DFT results

Compound; Symmetry; Case; Theory; Remark; Average volume per atom [Å³ per atom]; experiment
rhombohedral Cu₂InAlO₄; No. 166; -; DFT (PBEsol); -; 11.7; -
tetragonal KNa₃Ga₆; No. 107; -; PET-MAD-S 1.6 (machine-learned potential); -; 24.2; -
trigonal GeSi₂; No. 156; -1% strain applied along the [0001] axis; DFT-LDA; -; 20.1; -
monoclinic Cu₂InGaO₄; No. 10; -3% strain applied along the [100] axis; revPBE+D3(BJ); -; 12.4; -
orthorhombic AlBSb₂; No. 51; -; rev-vdW-DF2; -; 26.2; -
monoclinic SiGe; No. 8; +1.2% (001) biaxial strain; DFT (PBEsol); -; 21.8; -
rhombohedral Li₃Ni₃AgO₈; No. 166; -; DFT (PBEsol); -; 9.3; -
orthorhombic CrCTe; No. 31; -2% (010) biaxial strain; MACE-MPA-0 (machine-learned potential); doubtful: it relaxed to a cell whose proportions differ from the given one's by over 8%; 15.0; -
hexagonal Mg₂Pt; No. 180; +2% (101̄0) biaxial strain; DFT (PBEsol); -; 19.1; -
CdZnS2; P3m1; -; DFT (PBE); -; 23.1; -
PdPtGeSi; Pm; -; DFT (PBE); -; 16.1; -
cubic TiGeO₄; No. 216; under an applied pressure of 6 GPa; r2SCAN meta-GGA; -; 21.5; -
orthorhombic Zr₃Ti₅Si₈; No. 25; under an applied pressure of 6 GPa; r2SCAN meta-GGA; -; 15.3; -
hexagonal Li₂AuP; No. 194; +2.4% (0001) biaxial strain; DFT (PBEsol); -; 15.6; -
monoclinic ZrSiO₄; No. 5; -; DFT (PBE); -; 23.7; ZrSiO4 (I41/amd): volume = 10.88 Å³/atom (diffraction)
hexagonal HfWN₂; No. 187; +2.4% strain applied along the [0001] axis; CHGNet 0.3.0 (machine-learned potential); -; 11.2; -
cubic Pb₂AlBiO₆; No. 225; under an applied pressure of 4 GPa; DFT (PBEsol); -; 12.4; -
orthorhombic HfTi₃Si₈; No. 21; -1.2% (001) biaxial strain; PET-MAD-S 1.6 (machine-learned potential); -; 14.2; -
rhombohedral TiNbC₂; No. 166; -; DFT (PBE); -; 10.7; -
orthorhombic CoNiCu; No. 44; -; DFT (PBEsol); -; 10.7; -
zinc-blende ZnS; F-43m; +1% biaxial strain in the (111) plane; Stillinger-Weber (force field); -; 19.9; unstrained ZnS (F-43m): volume = 19.78 Å³/atom (diffraction)
WMoO6; P4cc; at 2.5 GPa; DFT (PBEsol); -; 13.0; -
α-quartz SiO₂; No. 154; -; rigid-ion Morse (force field); -; 12.7; volume = 12.57 Å³/atom (diffraction)
tetragonal GeScSbSe₄; No. 119; -; DFT (PBE); -; 25.3; -